## ordered In0.4Ga0.2Al0.4P [Cm, No. 8], (010) facet, thickness t = 4.0 Å
DFT-PBEsol results
remark: doubtful: it includes the strain energy of another functional's geometry
specific surface energy: 0.69 J m⁻²

## ordered Zr0.5Ti0.5Si2 [F222, No. 22], Hf substituting for Zr (Hf_{Zr}), Hf doping level: 25%
DFT-PBEsol results
D(E) averaged from about 0.4 eV below to about 0.4 eV above EF: 0.348 states/eV per atom

## HfSiTe4 [Cmc21, No. 36], (110) facet, thickness t = 7.6 Å
DFT-HSE06 results
ionization energy: 5.07 eV

## ordered GaTe0.5Se0.5, neutral Ga antisite on the Se site (Ga_{Se}) in a sheet, 36-atom supercell, referenced to the pure elements
PET-OMat-S (machine-learned potential) results
E_f: 2.27 eV

## Al7PAs6 [Cm, No. 8]
DFT-PBE results
calculated largest eigenvalue gap in the neighborhood of the Fermi level: 1.439 eV
calculated HOMO-LUMO gap: 1.439 eV

## M-YTaO4 [C2/c]
DFT-PBEsol results
calculated largest eigenvalue gap in the neighborhood of the Fermi level: 3.964 eV
calculated HOMO-LUMO gap: 3.964 eV
observed: band gap 5.0 eV (transmittance)

## SnTaSe4 [P2/m, No. 10], 2D sheet, 2-layer
LDA (VWN) results
D(E) averaged from about 0.2 eV below to about 0.2 eV above EF: 0.405 states/eV per atom

## Pb3ZrBa4O12 [Im-3m, No. 229]
DFT (LDA) results
electron effective mass: 0.24 m_0

## RhMo [R-3m, No. 166], -1% biaxial epitaxial strain on (0001), i.e. {111} referred to the cubic parent cell
PBEsol+D3(BJ)-ATM results
D(E) averaged from about 0.4 eV below to about 0.4 eV above EF: 0.931 states/eV per atom

## SrCsBrCl2 [P4mm, No. 99]
PET-MAD-S 1.6 (machine-learned potential) results
bulk modulus: 17 GPa

## Sc2InN3 [Immm], (001) surface, 4.8 Å film
DFT-PBEsol results
work function φ: 3.71 eV

## ordered AlP0.5As0.5 [R3m, No. 160], (11-20) facet, thickness t = 9.9 Å
PBE0@PBE results
ionization energy: 6.28 eV

## CdGeN2 [P3m1], (11-20) surface, 4.9 Å film
DFT-PBE results
remark: doubtful: it includes the strain energy of another functional's geometry
specific surface energy: 0.73 J m⁻²

## TaNbN2 [P-6m2]
PET-OMAD-S (machine-learned potential) results
bulk modulus: 305 GPa

## half-Heusler SnAuMg, neutral Mg-site vacancy (V_{Mg}), 24-atom supercell
DFT-PBEsol results
mean outward displacement of first-shell atoms from the defect site: 0.023 Å
maximum change in position of a host atom: 0.057 Å

## Sr2ZnTeO6 [Fm-3m]
PBEsol+U results
remark: doubtful
directional harmonic mean hole mass ⟨1/mh*⟩⁻¹: 1.018 m_0

## stishovite (SiO2) [P42/mnm], (100) surface, 6.4 Å film
DFT-PBE results
mean NN distance: 1.738 Å
extent of the slab's atomic coordinates along the surface normal: 6.018 Å
shortest interatomic distance: 1.698 Å

## Ge2SiC [P3m1, No. 156]
DFT-r2SCAN results
D(E) averaged from about 0.2 eV below to about 0.2 eV above EF: 0.141 states/eV per atom

## ordered PbI1.75Br0.25, 2D sheet
DFT-PBEsol results
ionization energy: 6.27 eV

## BiSbSeTe2 [Cm, No. 8]
PBE+D3 results
calculated band gap: 0.18 eV

## InGaPSb [R3m], neutral Ga-on-In antisite (next to 1 P and 3 Sb), 32-atom cell, from the pure elements
DFT-PBEsol results
E_f: -0.41 eV

## PdPtSi2 [Pmc21, No. 26], (010) facet, thickness t = 18.2 Å
DFT (LDA) results
work function φ: 4.89 eV

## ordered Hf0.75Zr0.25O2 [I-42m, No. 121]
HSE06@PBE results
calculated band gap: 6.41 eV

## ordered Hf0.5Ti0.5Ta0.5Nb0.5O4 [Cmm2, No. 35]
DFT-r2SCAN results
remark: doubtful: it includes the strain energy of another functional's geometry
mixing enthalpy with respect to Cmm2 HfNb2TiO8 and Cmm2 HfTa2TiO8: -6.574 meV/atom

## Ga5InAs6 [Cm, No. 8]
PET-MAD-S 1.6 (machine-learned potential) results
average volume per atom: 23.7 Å3/atom

## B2 ZnTi [Pm-3m, No. 221], (110) facet, thickness t = 8.8 Å
DFT-PBE results
work function φ: 4.57 eV

## ZnCl2 (zinc(II) chloride) [I-42d, No. 122], (110) facet, thickness t = 8.3 Å
HSE06@PBE results
ionization energy: 8.83 eV

## ordered Al0.75In0.25P0.5As0.5 [Pm, No. 6]
DFT-PBEsol results
average volume per atom: 22.8 Å3/atom

## NaReO4 (sodium rhenate(VII)) [I41/a, No. 88], N substituting for O (N_{O}), N doping level: 6.25%
DFT-PBE results
net magnetic moment of the simulation cell (spin only): 1 μ_B
largest local spin magnetic moment μ_spin: 0.467 μ_B

## Cd3HgSeS3 [Pm]
DFT-r2SCAN results
remark: doubtful: it includes the strain energy of another functional's geometry
formation enthalpy: -0.63 eV/atom

## Ir3Nb [Pm-3m, No. 221]
PET-OMAD-S (machine-learned potential) results
average volume per atom: 14.6 Å3/atom
observed: volume 14.75 Å³/atom (diffraction)

## L12 Ni3Mn [Pm-3m, No. 221], neutral Ni-site vacancy (V_{Ni}), 32-atom supercell
DFT-PBE results
D(E) averaged from about 0.4 eV below to about 0.4 eV above EF: 1.074 states/eV per atom
spin polarisation near the Fermi level: -4.98 %
net magnetic moment of the simulation cell (spin only): 39.54 μ_B
largest local spin magnetic moment μ_spin: 3.292 μ_B